We ran r²SCAN+rVV10 on a Fe atom occupying a Co lattice site in Al5 Co1 Nb1 (P4/mmm) (1 in 4) and found that its substitution energy is 0.7 eV.
When MoSe<sub>2</sub> (molybdenum(IV) selenide) (Pa-3) is calculated with revTPSS (remark: doubtful: it includes the strain energy of another functional's geometry), the formation energy is -0.1 eV/atom. Experiment gives MoSe2 (P63/mmc) a formation enthalpy of -234.2 kJ/mol (powder, 298.15 K, fluorine-combustion calorimetry).
We ran LDA on Ga2 S1 Te2 (Imm2) (remark: doubtful: it includes the strain energy of another functional's geometry) and found that its formation energy is -0.4 eV/atom.
We ran PBEsol on a (110) slab of Fe1 Ga5 Ru4 (P4/mmm) (4.2 Å film) (remark: doubtful) and found that its spin polarisation near the Fermi level is 0.75 %.
When a neutral vacant Te site (6-fold site) in a sheet of Sc1 Te3 (32-atom cell) is calculated with LDA, the density of states within about 0.4 eV of the Fermi level is 0.301 states/eV per atom.
We ran r2SCAN on the (110) surface of GaNbO4 (Pnc2) (8.5 Å film) and found that its electron affinity is 5.1 eV.
We ran r2SCAN on a (10-10) slab of Co1 Pt1 (P-3m1) (6.9 Å film) (remark: doubtful: the cells may differ in a second way, such as a distortion that only some of them made, so their differences needn't come from the stated change) and found that its work function is 5.2 eV.
We ran r²SCAN+rVV10 on C substituting for O in α-SnO (P4/nmm) (1 in 16) and found that its substitution energy is 6.2 eV.
We ran PBEsol on a neutral vacant S site (3-fold site) in In5 S8 (I-4m2) (26-atom cell, S-rich) and found that its formation energy is -0.9 eV.
We ran LDA (VWN) on an Ir atom occupying a Pt lattice site (site 1 of 2) in Co4 Pd1 Pt3 (P4/mmm) (8.33% Ir) and found that its density of states within about 0.4 eV of the Fermi level is 1.291 states/eV per atom, its spin polarisation near the Fermi level is -46.91 %, its net spin moment of the cell is 34.52 μB and its largest spin moment on one atom is 1.853 μB.
We ran MEAM (force field) on a (10-10) slab of Al1 Ti2 (P-62m) (8.7 Å film) and found that its surface energy is 1.9 J/m2.
We ran r2SCAN on Ag1 Mg1 Sr6 (Fmmm) and found that its lattice constant a is 8.218 Å, its lattice constant b is 8.217 Å, its lattice constant c is 21.05 Å, its density is 3.075 g/cm³, its mean distance to the nearest neighbour is 3.658 Å and its mean distance from Mg to its 8 nearest neighbours is 3.508 Å.